Simulation summary

compound & space group & expt. & method & cell volume per atom [A^3/atom] \\
\hline
Nd$_3$Ga$_3$Ge$_2$O$_{10}$S$_3$ & P-62c, hexagonal & - & SCAN & 15.3 \\
Heusler Co2FeGe & Fm-3m & - & MS2 & 11.5 \\
spinel iron orthogermanate & - & volume 10.63 Å³/atom (diffraction) & rev-vdW-DF2 & 10.6 \\
hexagonal cadmium selenide & - & volume 28.05 Å³/atom (diffraction) & vdW-DF-cx & 28.4 \\